Computed values

crystal, symmetry, case, method, remark, calculated bandgap [eV], lab value
Fe2CoPt, Immm, "(010) surface, 6.4 Å film", DFT (LDA), -, 0.00, -
alpha-quartz silica (0001) surface, -, 9.2 Å thick film, DFT-r2SCAN, -, 4.08, "bulk SiO2 (quartz, P3121): band gap = 9.0 eV (approximate)"
wurtzite beryllium oxide (11-20) surface, P63mc, 13.5 Å thick film, PBE0@PBE, -, 8.37, "bulk BeO (P63mc): band gap = 10.5 eV (300 K, average over anisotropy)"
ordered InTe0.75S0.25, -, 2D sheet, DFT-HSE06, -, 1.91, -
wurtzite cadmium oxide (11-20) surface, -, 7.3 Å thick film, BLYP, -, 0.73, "CdO (Fm-3m): optical gap = 2.29 eV (polycrystal, direct, Burstein-shifted, electron concentration 0.9 to 1.6e20 cm-3, photocurrent quantum yield spectra)"
tetragonal YScInN3 (1 1 0) surface, I4mm, 9.4 Å thick film, DFT-PBE, -, 0.89, -
CdI2-type magnesium iodide, -, "2D sheet, thickness 1 layer", HSE06@PBE, -, 4.61, -
monoclinic ordered Ta0.5Nb0.5As2 (0 1 0) surface, Cm, 6.7 Å thick film, DFT-PBEsol, -, 0.00, -
trigonal AgPd2AuSn2 (10-10) surface, P-3m1, 4.0 Å thick film, DFT-PBEsol, -, 0.00, -
FeSb2, Pnnm, "(010) surface, 9.6 Å film", DFT-r2SCAN, doubtful, 0.00, "bulk FeSb2 (marcasite, orthorhombic Pnnm): band gap = 0.03 eV (single crystal, four-probe resistivity)"
rhombohedral B2AsSb (11-20) surface, R3m, 5.3 Å thick film, DFT-PBE, -, 0.00, -
monoclinic ordered Zr0.5Ti0.5O2, P21/m, -, DFT-PBE, -, 2.84, "Zr0.5Ti0.5O2 (alloy, Pbcn): band gap = 3.65 eV (diffuse reflectance at room temperature)"
In2TaSbO8, Cm, -, HSE06@PBE, -, 2.97, -
alpha-germanium selenide, Pnma, -, DFT (LDA), -, 0.58, band gap = 1.16 eV (orthorhombic)
Sr2NF, -, "(11-20) film, about 8 Å thick ({110} on the underlying cubic axes), with H for the outermost F", PBE+D3(BJ), -, 1.02, -
ordered FeS0.5Te0.25Se0.25, -, 2D sheet, WC, doubtful, 0.00, -
θ-tantalum nitride (11-20) surface, P-6m2, 10.2 Å thick film, revPBE, -, 0.00, "bulk TaN (ε, hexagonal B35): band gap = 0 eV (a metal, no gap)"
orthorhombic lead selenide, Cmcm, -, HSE06@PBE, -, 1.16, "PbSe (cubic, Fm-3m): band gap = 0.28 eV (298 K)"
wurtzite indium arsenide (11-20) surface, P63mc, 6.4 Å thick film, DFT (LDA), -, 0.93, "InAs (wurtzite, P63mc): band gap = 0.48 eV (nanostructure, 10 K, polarized photocurrent spectroscopy)"
Cs2TaCl6, Fm-3m, "(111) surface, 6.1 Å film", DFT-PBE, -, 0.00, -
indium antimonide, -, "(100) slab, ~12 Å thick, outermost Sb replaced by N", DFT-PBEsol, -, 0.00, -
BeSnP2, I-42d, "(110) surface, 9.5 Å film", DFT-PBE, -, 0.46, -
NaLiH4N2, Fdd2, -, DFT-HSE06, -, 3.72, -
Cs2PtC2, P-3m1, "(11-20) surface, 5.6 Å film", HSE06@PBE, -, 1.30, -
tetragonal ordered CdSe0.5S0.5, P-4m2, -, DFT-PBE, -, 0.70, -
rock-salt yttrium nitride, -, -, DFT-HSE06, -, 1.11, band gap = 1.5 eV
trigonal ordered In0.5Al0.5Sb, P3m1, -, HSE06@PBE, -, 1.09, -
InGaN2, P3m1, "(11-20) surface, 5.0 Å film", revPBE+D3(BJ), -, 0.70, "In0.5Ga0.5N (alloy, wurtzite, P63mc): band gap = 1.75 eV (film, 295 K, optical absorption)"
titanium dioxide, -, "(001) slab, ~14 Å thick, outermost O replaced by S", SCAN, -, 2.31, -
monoclinic Y3GaAlN5, Cm, -, DFT-PBEsol, -, 0.90, -
B2NP, P3m1, "(11-20) surface, 7.2 Å film", DFT-HSE06, -, 1.89, -
InTe, P63/mmc, -, r²SCAN+D3(BJ), -, 0.71, "InTe (P63/mmc): band gap = 1.8 eV (film, 2 layers, scanning tunnelling spectroscopy)"